Calculated properties

## RbBr2F (No. 123)
G0W0 from r2SCAN results
min. E_g^dir (G0W0, r2SCAN start): 4.46 eV
difference between the direct and fundamental band gaps (G0W0 from r2SCAN): 0.13 eV

## silica (No. 141), start: r²SCAN
G0W0 from r2SCAN results
min. E_g^dir (G0W0, r2SCAN start): 9.94 eV
difference between the direct and fundamental band gaps (G0W0 from r2SCAN): 0.00 eV
experimental value: SiO2 (P42/mnm): optical gap 8.75 eV (single crystal, 290 K, optical absorption threshold)

## Ag2S4O13 (No. 5), start: r²SCAN
G0W0 from r2SCAN results
min. E_g^dir (G0W0, r2SCAN start): 6.50 eV
difference between the direct and fundamental band gaps (G0W0 from r2SCAN): 0.10 eV

## vacancy-ordered double perovskite Cs2SnBr6 (Fm-3m), start: r²SCAN
G0W0 from r2SCAN results
min. E_g^dir (G0W0, r2SCAN start): 3.60 eV
difference between the direct and fundamental band gaps (G0W0 from r2SCAN): 0.02 eV

## Cs2AgGaC6 (No. 38)
G0W0 from r2SCAN results
min. E_g^dir (G0W0, r2SCAN start): 5.43 eV
difference between the direct and fundamental band gaps (G0W0 from r2SCAN): 0.28 eV

## RbPrSe2 (No. 166)
G0W0 from r2SCAN results
remark: 4f levels left out
min. E_g^dir (G0W0, r2SCAN start): 4.02 eV
difference between the direct and fundamental band gaps (G0W0 from r2SCAN): 0.56 eV

## NaHF(BF4) (No. 9), start: r²SCAN
G0W0 from r2SCAN results
min. E_g^dir (G0W0, r2SCAN start): 13.55 eV
difference between the direct and fundamental band gaps (G0W0 from r2SCAN): 0.00 eV

## AgHg2AuO4 (No. 2), start: r²SCAN
G0W0 from r2SCAN results
min. E_g^dir (G0W0, r2SCAN start): 1.72 eV
difference between the direct and fundamental band gaps (G0W0 from r2SCAN): 0.00 eV

## ordered Cs0.75Li0.25Sn (No. 115), start: r²SCAN
G0W0 from r2SCAN results
min. E_g^dir (G0W0, r2SCAN start): 1.19 eV
difference between the direct and fundamental band gaps (G0W0 from r2SCAN): 0.17 eV

## Zn2Ge3O8 (No. 212)
G0W0 from r2SCAN results
min. E_g^dir (G0W0, r2SCAN start): 5.33 eV
difference between the direct and fundamental band gaps (G0W0 from r2SCAN): 0.07 eV

## CsBaF3 (No. 63)
G0W0 from r2SCAN results
min. E_g^dir (G0W0, r2SCAN start): 9.70 eV
difference between the direct and fundamental band gaps (G0W0 from r2SCAN): 0.03 eV

## TmAgP2Se6 (P-31c)
G0W0 from r2SCAN results
remark: 4f levels left out
min. E_g^dir (G0W0, r2SCAN start): 2.90 eV
difference between the direct and fundamental band gaps (G0W0 from r2SCAN): 0.11 eV

## Li2BaGeS4 (No. 121), start: r²SCAN
G0W0 from r2SCAN results
min. E_g^dir (G0W0, r2SCAN start): 4.04 eV
difference between the direct and fundamental band gaps (G0W0 from r2SCAN): 0.00 eV
experimental value: band gap 3.66 eV (tetragonal)

## BaSi2S5 (Fd-3m), start: r²SCAN
G0W0 from r2SCAN results
min. E_g^dir (G0W0, r2SCAN start): 4.68 eV
difference between the direct and fundamental band gaps (G0W0 from r2SCAN): 0.06 eV

## V2WO8 (No. 5), start: r²SCAN
G0W0 from r2SCAN results
min. E_g^dir (G0W0, r2SCAN start): 2.55 eV
difference between the direct and fundamental band gaps (G0W0 from r2SCAN): 0.60 eV

## NaBaH3 (No. 221)
G0W0 from r2SCAN results
min. E_g^dir (G0W0, r2SCAN start): 4.76 eV
difference between the direct and fundamental band gaps (G0W0 from r2SCAN): 0.57 eV

## KLiZnSe2 (No. 119)
G0W0 from r2SCAN results
min. E_g^dir (G0W0, r2SCAN start): 3.60 eV
difference between the direct and fundamental band gaps (G0W0 from r2SCAN): 0.05 eV

## SrAgP (No. 194), start: r²SCAN
G0W0 from r2SCAN results
min. E_g^dir (G0W0, r2SCAN start): 0.89 eV
difference between the direct and fundamental band gaps (G0W0 from r2SCAN): 0.00 eV

## sodium orthovanadate (No. 31), start: r²SCAN
G0W0 from r2SCAN results
min. E_g^dir (G0W0, r2SCAN start): 7.01 eV
difference between the direct and fundamental band gaps (G0W0 from r2SCAN): 0.06 eV

## orthorhombic cesium tin bromide, start: r²SCAN
G0W0 from r2SCAN results
min. E_g^dir (G0W0, r2SCAN start): 1.85 eV
difference between the direct and fundamental band gaps (G0W0 from r2SCAN): 0.00 eV

## LuSBr (Pmmn)
G0W0 from r2SCAN results
min. E_g^dir (G0W0, r2SCAN start): 4.61 eV
difference between the direct and fundamental band gaps (G0W0 from r2SCAN): 0.00 eV

## ordered Ga0.25Al0.75As (No. 115), start: r²SCAN
G0W0 from r2SCAN results
min. E_g^dir (G0W0, r2SCAN start): 2.38 eV
difference between the direct and fundamental band gaps (G0W0 from r2SCAN): 0.02 eV
experimental value: Ga0.25Al0.75As (alloy, F-43m): smallest direct gap 2.42 eV (300 K, Schottky barrier photoresponse)

## Rb2PdS6 (No. 84), start: r²SCAN
G0W0 from r2SCAN results
min. E_g^dir (G0W0, r2SCAN start): 2.64 eV
difference between the direct and fundamental band gaps (G0W0 from r2SCAN): 0.13 eV

## SrZr2SnS6 (Pmc21)
G0W0 from r2SCAN results
min. E_g^dir (G0W0, r2SCAN start): 1.74 eV
difference between the direct and fundamental band gaps (G0W0 from r2SCAN): 0.00 eV